Simulation summary

Measurements on La (P63/mmc) find a Poisson's ratio of 0.28 (α, 298 K), a longitudinal speed of sound of 2770 m/s (hexagonal, 293 K) and a transverse speed of sound of 1540 m/s (α). We ran GGA-PBEsol on double hexagonal close-packed La and found that its orientationally averaged ρλ figure of merit is 11.47 10⁻¹⁶ Ω m², its product of resistivity and electron mean free path in the ab plane is 12.02 10⁻¹⁶ Ω m², its out-of-plane (c-axis) ρλ product is 10.52 10⁻¹⁶ Ω m², its Hill-averaged Poisson ratio is 0.208, its longitudinal sound speed in the polycrystalline material is 2.780 km s⁻¹ and its speed of sound (shear waves, polycrystal) is 1.688 km s⁻¹.
We ran GGA-PBEsol on TiMoN [P3m1] and found that its orientationally averaged ρλ figure of merit is 11.40 10⁻¹⁶ Ω m², its product of resistivity and electron mean free path in the ab plane is 11.78 10⁻¹⁶ Ω m², its out-of-plane (c-axis) ρλ product is 10.70 10⁻¹⁶ Ω m², its Hill-averaged Poisson ratio is 0.270, its longitudinal sound speed in the polycrystalline material is 7.630 km s⁻¹ and its speed of sound (shear waves, polycrystal) is 4.283 km s⁻¹.
When ordered InP0.5Sb0.5 [R-3m, rhombohedral] is calculated with GGA-PBEsol, the orientationally averaged ρλ figure of merit is 10.97 10⁻¹⁶ Ω m², the product of resistivity and electron mean free path in the ab plane is 10.56 10⁻¹⁶ Ω m², the out-of-plane (c-axis) ρλ product is 11.90 10⁻¹⁶ Ω m², the Hill-averaged Poisson ratio is 0.349, the longitudinal sound speed in the polycrystalline material is 3.789 km s⁻¹ and the speed of sound (shear waves, polycrystal) is 1.826 km s⁻¹.
We ran GGA-PBEsol on TaMo2 [I4/mmm] and found that its orientationally averaged ρλ figure of merit is 8.715 10⁻¹⁶ Ω m², its product of resistivity and electron mean free path in the ab plane is 8.320 10⁻¹⁶ Ω m², its out-of-plane (c-axis) ρλ product is 9.628 10⁻¹⁶ Ω m², its Hill-averaged Poisson ratio is 0.304, its longitudinal sound speed in the polycrystalline material is 5.670 km s⁻¹ and its speed of sound (shear waves, polycrystal) is 3.007 km s⁻¹.
We ran GGA-PBEsol on HfNbCN [P3m1, trigonal] and found that its orientationally averaged ρλ figure of merit is 24.96 10⁻¹⁶ Ω m², its product of resistivity and electron mean free path in the ab plane is 36.97 10⁻¹⁶ Ω m², its out-of-plane (c-axis) ρλ product is 15.13 10⁻¹⁶ Ω m², its Hill-averaged Poisson ratio is 0.261, its longitudinal sound speed in the polycrystalline material is 6.819 km s⁻¹ and its speed of sound (shear waves, polycrystal) is 3.879 km s⁻¹.
We ran GGA-PBEsol on D022 TaAl3 [I4/mmm, tetragonal] and found that its orientationally averaged ρλ figure of merit is 50.06 10⁻¹⁶ Ω m², its product of resistivity and electron mean free path in the ab plane is 56.68 10⁻¹⁶ Ω m², its out-of-plane (c-axis) ρλ product is 40.58 10⁻¹⁶ Ω m², its Hill-averaged Poisson ratio is 0.188, its longitudinal sound speed in the polycrystalline material is 6.393 km s⁻¹ and its speed of sound (shear waves, polycrystal) is 3.964 km s⁻¹.
We ran r²SCAN on RuCuTi2 [P4/mmm, tetragonal] and found that its orientationally averaged ρλ figure of merit is 9.239 10⁻¹⁶ Ω m², its product of resistivity and electron mean free path in the ab plane is 9.938 10⁻¹⁶ Ω m², its out-of-plane (c-axis) ρλ product is 8.099 10⁻¹⁶ Ω m², its Hill-averaged Poisson ratio is 0.326, its longitudinal sound speed in the polycrystalline material is 6.032 km s⁻¹ and its speed of sound (shear waves, polycrystal) is 3.064 km s⁻¹.
We ran GGA-PBEsol on NiCuSn [I4mm, tetragonal] and found that its orientationally averaged ρλ figure of merit is 9.337 10⁻¹⁶ Ω m², its product of resistivity and electron mean free path in the ab plane is 9.136 10⁻¹⁶ Ω m², its out-of-plane (c-axis) ρλ product is 9.767 10⁻¹⁶ Ω m² and its Hill-averaged Poisson ratio is 0.391.
We ran GGA-PBEsol on TiRuNiAl [P4mm, tetragonal] and found that its orientationally averaged ρλ figure of merit is 17.12 10⁻¹⁶ Ω m², its product of resistivity and electron mean free path in the ab plane is 12.07 10⁻¹⁶ Ω m², its out-of-plane (c-axis) ρλ product is 105.0 10⁻¹⁶ Ω m², its Hill-averaged Poisson ratio is 0.290, its longitudinal sound speed in the polycrystalline material is 6.663 km s⁻¹ and its speed of sound (shear waves, polycrystal) is 3.622 km s⁻¹.
When WIr2Ti [P4/mmm] is calculated with r²SCAN, the orientationally averaged ρλ figure of merit is 7.710 10⁻¹⁶ Ω m², the product of resistivity and electron mean free path in the ab plane is 7.320 10⁻¹⁶ Ω m², the out-of-plane (c-axis) ρλ product is 8.632 10⁻¹⁶ Ω m², the Hill-averaged Poisson ratio is 0.316, the longitudinal sound speed in the polycrystalline material is 5.170 km s⁻¹ and the speed of sound (shear waves, polycrystal) is 2.682 km s⁻¹.
When SrSi2 [P-3m1] is calculated with r²SCAN, the orientationally averaged ρλ figure of merit is 40.13 10⁻¹⁶ Ω m², the product of resistivity and electron mean free path in the ab plane is 35.05 10⁻¹⁶ Ω m², the out-of-plane (c-axis) ρλ product is 56.50 10⁻¹⁶ Ω m², the Hill-averaged Poisson ratio is 0.234, the longitudinal sound speed in the polycrystalline material is 5.744 km s⁻¹ and the speed of sound (shear waves, polycrystal) is 3.386 km s⁻¹.
When Ru2CuAl [I-4m2] is calculated with GGA-PBEsol, the orientationally averaged ρλ figure of merit is 8.774 10⁻¹⁶ Ω m², the product of resistivity and electron mean free path in the ab plane is 8.257 10⁻¹⁶ Ω m², the out-of-plane (c-axis) ρλ product is 10.03 10⁻¹⁶ Ω m², the Hill-averaged Poisson ratio is 0.360, the longitudinal sound speed in the polycrystalline material is 5.876 km s⁻¹ and the speed of sound (shear waves, polycrystal) is 2.749 km s⁻¹.
We ran GGA-PBEsol on TiIrCoAl [P4mm, tetragonal] and found that its orientationally averaged ρλ figure of merit is 13.77 10⁻¹⁶ Ω m², its product of resistivity and electron mean free path in the ab plane is 14.38 10⁻¹⁶ Ω m² and its out-of-plane (c-axis) ρλ product is 12.68 10⁻¹⁶ Ω m².
We ran GGA-PBEsol on TiAg2Al [P4mm] and found that its orientationally averaged ρλ figure of merit is 10.98 10⁻¹⁶ Ω m², its product of resistivity and electron mean free path in the ab plane is 10.91 10⁻¹⁶ Ω m², its out-of-plane (c-axis) ρλ product is 11.11 10⁻¹⁶ Ω m², its Hill-averaged Poisson ratio is 0.324, its longitudinal sound speed in the polycrystalline material is 4.983 km s⁻¹ and its speed of sound (shear waves, polycrystal) is 2.541 km s⁻¹.
When TiNb2Al [P4/mmm, tetragonal] is calculated with GGA-PBEsol, the orientationally averaged ρλ figure of merit is 9.587 10⁻¹⁶ Ω m², the product of resistivity and electron mean free path in the ab plane is 8.976 10⁻¹⁶ Ω m², the out-of-plane (c-axis) ρλ product is 11.10 10⁻¹⁶ Ω m² and the Hill-averaged Poisson ratio is 0.375.
In experiments on Lu (P63/mmc), the Poisson's ratio is 0.261 (polycrystal, 295 K), the longitudinal speed of sound is 2.765 km/s (293 K) and the transverse speed of sound is 1.574 km/s (293 K). When Lu [P63/mmc, hexagonal] is calculated with r²SCAN, the orientationally averaged ρλ figure of merit is 10.10 10⁻¹⁶ Ω m², the product of resistivity and electron mean free path in the ab plane is 15.40 10⁻¹⁶ Ω m², the out-of-plane (c-axis) ρλ product is 5.984 10⁻¹⁶ Ω m², the Hill-averaged Poisson ratio is 0.235, the longitudinal sound speed in the polycrystalline material is 2.942 km s⁻¹ and the speed of sound (shear waves, polycrystal) is 1.731 km s⁻¹.